Computed values

With r2SCAN+rVV10, we obtain for InB3N4 (space group No. 12) a density of states within about 0.4 eV of the Fermi energy of 0.089 states/eV per atom.

With PBE+D3(BJ), we obtain for 1T-PtSe2 (space group P-3m1) (+2.4% biaxial strain in the (0001) plane) a strain perpendicular to the (0001) plane of -3.064 %.

Calculations on Sr2RuSnO6 (space group I4/m) (-2.4% uniaxial strain along [100]) with PBE (remark: not the ground state) yield a density of states within about 0.2 eV of the Fermi energy of 0.478 states/eV per atom, a spin polarisation near the Fermi level of -99.79 %, a maximum site-projected spin moment of 1.405 μB, a strain-induced change in total energy of 4.308 meV per atom and a uniaxial normal stress (compression negative) of -3.843 GPa.

With PBE, we obtain for Li2TaNbO6 (space group R3) (+1% uniaxial strain along [0001]) a mean atomic volume of 10.9 Å3/atom.

Calculations on an isolated sheet of C (both in-plane lattice constants changed by +2.4%) with GFN1-xTB (tight binding) yield a strain-induced change in total energy of 42.27 meV per atom and a mean in-plane stress (σ_xx + σ_yy)/2 (negative in compression) of 10.19 N/m.

With LDA, we obtain for Co4Al3Si (space group No. 146) (+1.6% biaxial strain in (0001), no Poisson relaxation) a density of states within about 0.2 eV of the Fermi energy of 0.863 states/eV per atom, a spin polarisation near the Fermi level of -20.27 % and a maximum site-projected spin moment of 0.546 μB.

With PBEsol, we obtain for CrFeHgZn (space group No. 99) (pressure: 8 GPa) (remark: not the ground state) a volume change of -5.754 %.

With rSCAN, we obtain for RhCo3 (space group No. 221) a density of states within about 0.2 eV of the Fermi energy of 0.796 states/eV per atom, a ⟨v_F⟩ of 4.030 10⁵ m/s, a spin polarisation near the Fermi level of -63.73 % and a maximum site-projected spin moment of 2.055 μB.

With PBEsol, we obtain for Ba2ZrNbO6 (space group No. 123) (ε_biax = -2.4% in the (100) plane) a mean atomic volume of 13.6 Å3/atom.

With vdW-DF2, we obtain for PdNi (space group P-3m1) a total magnetic moment per atom of 0.50 Bohr magnetons per atom.

Calculations on ScAl5N6 (space group No. 12) with LDA yield a calculated VBM–CBM gap of 2.54 eV.

With PBE0, we obtain for rock-salt YN (space group No. 225) a calculated smallest direct gap of 2.260 eV. Measurements on it find a smallest direct gap of 1.45 eV (powder, optical absorption edge).

With MACE-MPA-0 (machine-learned potential), we obtain for Mg2Au3Zn (space group No. 166) (remark: without LO-TO splitting) a highest optical phonon frequency at Γ of 251 1/cm.

With MACE-MPA-0 (machine-learned potential), we obtain for wurtzite CdS (space group No. 186) a lowest zone-center optical phonon frequency (negative if imaginary) of 40.04 1/cm.

Calculations on Mg2Zn2S3Se (space group No. 6) with PBE yield a mean atomic volume of 22.5 Å3/atom.

Calculations on Re2CoGa (space group No. 225) with PBEsol yield a mean atomic volume of 13.1 Å3/atom.

With PBEsol, we obtain for Ti2VMn2Zn3 (space group Amm2) (+3% biaxial strain in the (001) plane, other dimensions held) (remark: doubtful) a density of states within about 0.2 eV of the Fermi energy of 0.791 states/eV per atom, a spin polarisation near the Fermi level of 11.18 %, a maximum site-projected spin moment of 2.555 μB, a strain-induced change in total energy of 17.67 meV per atom and an average of the two in-plane principal stresses (tension taken as positive) of 6.665 GPa.

Calculations on BaSr2Sn3O9 (space group No. 123) (ε_biax = -1.5% in the (001) plane) with PBEsol yield a lattice constant a of 4.023 Å, a lattice parameter c of 12.36 Å, a ρ of 6.748 g cm⁻³, an average nearest-neighbor distance of 2.188 Å, a d_min(Sn–first shell) of 2.012 Å and a first-shell Sn bond distance (max.) of 2.090 Å.

With WC, we obtain for FePtNi6 (space group No. 123) (ε_biax = -4.5% in the (001) plane) a density of states within about 0.2 eV of the Fermi energy of 1.257 states/eV per atom, a spin polarisation near the Fermi level of -61.28 % and a maximum site-projected spin moment of 2.744 μB.

Calculations on D023 ZrAl3 (space group No. 139) (pressure: 2.5 GPa) with r2SCAN yield a volume change of -2.137 %.

With AM05, we obtain for Na2AgAl3O6 (space group C2/m) (C2/m order with 56% unlike pairs) a calculated VBM–CBM gap of 2.25 eV.

With B3LYP, we obtain for Ge3Si (space group No. 160) a calculated smallest direct gap of 1.427 eV.

Calculations on SnSi4C5 (space group P3m1) (+1.5% biaxial strain in the (11-20) plane, other dimensions held) with MACE-MPA-0+D3(BJ) (machine-learned potential) yield a lowest zone-center optical phonon frequency (negative if imaginary) of 93.76 1/cm.

With r2SCAN, we obtain for BAlN2 (space group No. 115) (remark: doubtful) a harmonic average of the effective mass of holes over crystal directions of 0.711 m0.

With PBE+D3(BJ), we obtain for TaTiS2Se2 (space group No. 156) a formation energy from the elements of -1.07 eV per atom.

With mBJ, we obtain for Sn2GeSiO8 (space group No. 35) (+2% biaxial strain in (001), no Poisson relaxation) a calculated smallest direct gap of 2.579 eV.

Calculations on Tl2InSbS4 (space group P-42c) with PW91 (remark: doubtful: it includes the strain energy of another functional's geometry) yield a formation energy from the elements of -0.24 eV per atom.

With PBE, we obtain for CdZn3Te4 (space group Amm2) a lattice constant a of 4.434 Å, a length of lattice vector b of 8.881 Å, a lattice parameter c of 12.57 Å, a ρ of 5.495 g cm⁻³ and an average nearest-neighbor distance of 2.694 Å.

With PBE+D4, we obtain for β-NaS (uniaxially strained by +0.5% along [0001]) a mean atomic volume of 21.9 Å3/atom. In experiments on unstrained NaS (R-3m), the volume is 26.23 Å³/atom (diffraction).

Calculations on L10 MnGa (space group P4/mmm) (at 9 GPa) with AM05 yield a total magnetic moment per atom of 1.20 Bohr magnetons per atom.

With PBE, we obtain for cubic LaAlO3 (space group No. 221) (ε_biax = +2.4% in the (001) plane) a lowest zone-center optical phonon frequency (negative if imaginary) of 128.0 1/cm.

With PBEsol, we obtain for SiO2 (space group P6422) (-2.4% biaxial strain in the (0001) plane, other dimensions held) a strain-induced change in total energy of 14.56 meV per atom and an average of the two in-plane principal stresses (tension taken as positive) of -7.008 GPa.